Computed values

ZrSiGeO6 [P2]; HSE06@PBE; theoretical min. direct gap: 6.358 eV
AlN [F-43m]; rSCAN; theoretical min. direct gap: 4.912 eV; vs measured: AlN (F-43m): smallest direct gap 5.93 eV (film, spectroscopic ellipsometry)
magnesium cadmium zinc selenide (MgCdZnSe3) [P3m1]; WC; theoretical min. direct gap: 1.140 eV
yttrium lutetium oxide (YLuO3) [P3m1], +2.4% [0001] uniaxial strain; r²SCAN; theoretical min. direct gap: 4.804 eV
strontium hafnium tin oxide (Sr2HfSnO6) [P4/mmm], at p = 8 GPa; HSE06@PBE; theoretical min. direct gap: 5.050 eV
zinc indium oxide (Zn2In2O5) [P63/mmc]; PBE; theoretical min. direct gap: 0.847 eV
CZTS (Cu2ZnSnS4) [I-4], biaxially strained by +1.6% in the (001) plane, cell otherwise fixed; PBEsol (remark: doubtful: the gap is so narrow that the bands may be crossed or inverted); theoretical min. direct gap: 0.024 eV
SrAgSeCl [P4/nmm]; HSE06@PBE; theoretical min. direct gap: 1.970 eV
K2Sn2AsSb [P3m1], +2% [1-100] uniaxial strain; HSE06 (remark: doubtful: the step to a band edge, which was taken from another method's bands, may not hold here); theoretical min. direct gap: 0.545 eV
Al8Se5S3 [Pm], +1.6% biaxial strain in the (001) plane; HSE06@PBE; theoretical min. direct gap: 1.786 eV
YGe2InTe5 [P3m1]; HSE06@PBE; theoretical min. direct gap: 1.140 eV
Pb3S2Se [P-3m1], +0.75% uniaxial strain along [0001]; PBEsol0; theoretical min. direct gap: 1.277 eV
ordered In0.5Ga0.5N [P3m1], at p = 8 GPa; PBE; theoretical min. direct gap: 0.404 eV; vs measured: In0.5Ga0.5N (alloy, wurtzite, P63mc): band gap 1.75 eV (film, 295 K, optical absorption)
lithium tantalum niobium oxide (Li2TaNbO6) [R3]; HSE06@PBE; theoretical min. direct gap: 5.479 eV
ordered Ga0.5Al1.5O3 [R-3], under biaxial strain of +2% in the (0001) plane; GW (G₀W₀@PBE); theoretical min. direct gap: 6.975 eV; vs measured: Ga0.5Al1.5O3 (alloy, R-3c): band gap 7.88 eV (film, XPS energy-loss onset)
B2NP [R3m], under biaxial strain of -2% in the (0001) plane; GFN1-xTB (tight binding); theoretical min. direct gap: 1.660 eV
24R-silicon carbide, under biaxial strain of +1% in the (0001) plane; PBEsol; theoretical min. direct gap: 2.705 eV; vs measured: unstrained SiC (cubic, F-43m): smallest direct gap 6.0 eV (300 K)
ordered Ge0.5Si0.5O2 [F-43m]; PBE0; theoretical min. direct gap: 6.726 eV
scandium indium aluminum nitride (Sc3InAlN5) [Cm], biaxially strained by +3.6% in the (100) plane, cell otherwise fixed; PBEsol; theoretical min. direct gap: 1.321 eV
cubic perovskite yttrium orthoaluminate [Pm-3m], at p = 5 GPa; LDA; theoretical min. direct gap: 3.412 eV
potassium lithium gallium hydride (K2LiGaH6) [Fm-3m], at p = 3 GPa; revPBE+D3(BJ); theoretical min. direct gap: 1.875 eV
In2ClI [Amm2], +1.5% uniaxial strain along [010], other dimensions held; HSE06@PBE; theoretical min. direct gap: 1.706 eV
In2PI [P-6m2], at 1 GPa; HSE06@PBE; theoretical min. direct gap: 0.676 eV
ordered Ge0.125Si0.875 [R3m]; r²SCAN; theoretical min. direct gap: 1.651 eV